## chalcopyrite MgSiN2 (I-42d)
r2SCAN results
modulus of rigidity (G): 107 GPa
Young modulus: 269 GPa
experimental value: MgSiN2 (Pna21): shear modulus 113 GPa (powder), Young's modulus 281 GPa (ceramic)

## Fe2Co2Rh (R-3m)
r2SCAN results
modulus of rigidity (G): 104 GPa
Young modulus: 266 GPa

## Nb3Ru5B2 (P4/mbm)
r2SCAN results
modulus of rigidity (G): 158 GPa
Young modulus: 402 GPa

## NbMnSi (P-62m)
PBEsol results
modulus of rigidity (G): 117 GPa
Young modulus: 295 GPa